Computed values

We ran PET-OMat-S (machine-learned potential) on VRuAgAu (Pmmm) and found that its cell volume per atom is 15.6 Å³ per atom.

We ran r2SCAN+D3(BJ) on Na3H2At (I4/mmm) and found that its cell volume per atom is 20.3 Å³ per atom.

Measurements on InTe (Fm-3m) find a volume of 29.22 Å³/atom (diffraction). We ran r2SCAN+D3(BJ) on InTe (R3m) and found that its cell volume per atom is 36.0 Å³ per atom.

We ran OFR2 on La3CoSn (Pm-3m) (-1.6% biaxial strain in the (111) plane) and found that its cell volume per atom is 28.0 Å³ per atom.

We ran r2SCAN+D3(BJ)-ATM on Cs$_{2}$NaInH$_{6}$ (Fm$\bar{3}$m) and found that its cell volume per atom is 17.0 Å³ per atom.

When MgMn$_{2}$Au$_{3}$ (P4/mmm) is calculated with SevenNet-l3i5 (machine-learned potential) (remark: not the ground state; doubtful: it relaxed to a cell whose proportions differ from the given one's by over 8%), the cell volume per atom is 17.4 Å³ per atom.

We ran AM05 on Zr2Sn (I4/mcm) and found that its cell volume per atom is 22.3 Å³ per atom.

We ran LDA on HgBe$_{3}$S$_{2}$Se$_{2}$ (Pmm2) ((001) in-plane biaxial strain of -0.8%) and found that its cell volume per atom is 17.4 Å³ per atom.